rev-vdW-DF2 run on 1T-HfS2 (space group P-3m1), +2% uniaxial strain along [1-100] finished: atomic volume = 22.4 Å³/atom
SOGGA run on HfPd (space group #129) finished: atomic volume = 17.5 Å³/atom
optB88-vdW run on 3R-TaS2 (space group R3m), +1% biaxial strain in the (0001) plane finished: atomic volume = 20.1 Å³/atom [measured: unstrained TaS2 (Fmm2): volume = 35.06 Å³/atom (diffraction)]
PET-OMat-S (machine-learned potential) run on RuCo2GeSi2 (space group P4mm) finished: atomic volume = 12.1 Å³/atom